DFT results

Crystal & Symmetry & System & Functional & Remark & Volume [Å³ per atom] & lab value \\
\hline
In2Al2AsP3 & P3m1 & - & rev-vdW-DF2 & - & 23.8 & - \\
B$_5$PAsSb$_3$ & R3m & under biaxial strain of -0.75% in the (10$\bar{1}$0) plane & PBEsol & - & 15.5 & - \\
Ti$_3$Zn$_2$Al & P4/mmm & - & PET-OMat-S (machine-learned potential) & - & 15.8 & - \\
InScGe$_2$O$_7$ & C2 & - & r2SCAN & - & 12.7 & - \\
InGa$_2$Al$_3$Sb$_6$ & P3m1 & at 4 GPa & PBEsol & - & 27.9 & - \\
Pt$_3$Sn$_2$S$_2$ & R$\bar{3}$m & - & LDA & - & 19.2 & - \\
Nb$_4$ZnAlN$_2$ & P$\bar{6}$m2 & - & r2SCAN & - & 14.0 & - \\
Hg2Zn4S3Te3 & P3m1 & - & PET-OMAD-S (machine-learned potential) & - & 25.5 & - \\
ScAu$_2$Zn & P4/mmm & - & MACE-MPA-0 (machine-learned potential) & - & 17.7 & - \\
ScZrRhCu & F-43m & at 3 GPa & r²SCAN+D3(BJ)-ATM & - & 16.7 & - \\
AgAlSnS$_4$ & I$\bar{4}$ & - & MACE-MPA-0+D3(BJ) (machine-learned potential) & - & 23.1 & - \\
Pb$_5$SnTe$_6$ & C2/m & under biaxial strain of +2.25% in the (100) plane & r²SCAN+rVV10 & - & 34.5 & - \\
Si$_3$Ge$_2$Sn & I$\bar{4}$m2 & - & PBEsol & - & 22.9 & - \\
NbGa & P21/m & - & HISS & - & 16.2 & - \\
Al$_3$BNP$_3$ & Cm & at 2 GPa & MACE-MPA-0 (machine-learned potential) & - & 15.4 & - \\
Rb2K2BeAsP & R3m & -3% uniaxial strain along [11-20] & PET-OMat-S (machine-learned potential) & - & 35.7 & - \\
AgSbTe & C2/m & - & r2SCAN & - & 29.0 & - \\
HfPdCuIn & F-43m & +1.5% biaxial strain in the (110) plane & r²SCAN-L & - & 17.3 & - \\
IrBiP & P2$_1$/c & - & PBEsol & - & 19.6 & - \\
CaC$_2$N$_2$Se$_2$ & C2/c & - & r2SCAN & - & 18.9 & - \\
SrCa3Te2S2 & Cmmm & +0.75% biaxial strain in the (001) plane & r2SCAN & - & 29.5 & - \\
YRh$_4$P$_3$ & P4/mmm & - & LDA & - & 14.4 & - \\
zinc-blende CdSe & - & uniaxial strain ∥ [110]: +1% & Stillinger-Weber (force field) & - & 27.8 & unstrained CdSe (P63mc): volume = 28.05 Å³/atom (diffraction) \\
rhombohedral Ag1 Cl6 In1 Li2 & R3 & - & optB88-vdW & - & 21.9 & - \\
AgHS & Aem2 & under biaxial strain of +1.5% in the (100) plane & HSE06+D3 & - & 19.2 & - \\
ZrNbSn & I4/mmm & under biaxial strain of +1% in the (110) plane & LDA & - & 20.7 & - \\
SrNiF6 & R-3 & - & PBEsol+U & - & 13.7 & SrNiF6 (R-3m): volume = 12.02 Å³/atom (diffraction) \\
BaNi2Sn2O7 & I4/mmm & - & PBEsol & not the ground state & 12.1 & - \\
Na3SbSe4 & I-42m & - & HSE06 & - & 33.3 & Na3SbSe4 (I-43m): volume = 26.38 Å³/atom (diffraction) \\
BaBi$_2$Al$_2$O$_7$ & R32 & under biaxial strain of -0.75% in the (0001) plane & r2SCAN & - & 17.6 & - \\
Cd2BN2Cl & C2/c & - & optB88-vdW & - & 16.9 & - \\
Sn$_3$Ge$_3$Si$_4$ & R3m & - & r2SCAN & - & 25.1 & - \\